compound & space group & case & theory & remark & calculated band gap [eV] & lab value \\
\hline
TaHfMoS6 & P3m1 & - & mBEEF & - & 0.00 & - \\
PtNiGeSi & Pmm2, No. 25 & under 2.5 GPa pressure & HSEsol & - & 0.00 & - \\
MgMoN2 & P63/mmc & - & WC & - & 0.74 & - \\
AuInI₄ & I4̄, No. 82 & - & SCAN+rVV10 & - & 1.63 & - \\
LiScSn2O6 & R3 & - & M06-SX & - & 4.90 & - \\
ordered CdS₀.₄Se₀.₄Te₀.₂ & Imm2, No. 44 & - & HSE & - & 1.36 & - \\
Hg₂As₃Br & C2/c, No. 15 & - & N12-SX & - & 1.57 & - \\
AlPSSe₃ & P1, No. 1 & - & r²SCAN & - & 1.86 & - \\
CdZn3S4 & Amm2 & - & DD-RSH-CAM & - & 3.46 & Cd0.25Zn0.75S (alloy, P63mc): band gap 3.2 eV (film, optical absorption) \\
ordered Ge₀.₂₅Si₀.₇₅ & Cmcm, No. 63 & - & r2SCAN0 & - & 1.81 & - \\
ordered HgSe₀.₅Te₀.₅ & R3m, No. 160 & +4.5% biaxial (112̄0) strain at constant perpendicular cell length & HISS & - & 0.00 & - \\
Ti₂Te & P6₃/mmc, No. 194 & - & HISS+SOC & - & 0.00 & - \\
Ruddlesden–Popper Cs₂PbCl₂I₂ & - & - & DFT-LDA & - & 2.28 & optical gap 3.04 eV (direct, exciton absorption subtracted, UV-vis diffuse reflectance) \\
InN (indium mononitride) & - & +4.5% [11̄00]/[0001] shear strain & r2SCAN+D3(BJ) & doubtful: the gap is so narrow that the bands may be crossed or inverted & 0.04 & unstrained InN (wurtzite, P63mc): band gap 0.7 eV (298 K, approximate) \\
AgGaTe₂ (silver gallium ditelluride) & I4̄2d, No. 122 & -1.5% equibiaxial strain in (110) & HLE17 & - & 0.89 & unstrained AgGaTe2 (I-42d): band gap 1.32 eV \\
CoCuTi₂ & Imm2, No. 44 & lattice fixed to that of CoCuAl₂ & HSE & - & 0.00 & - \\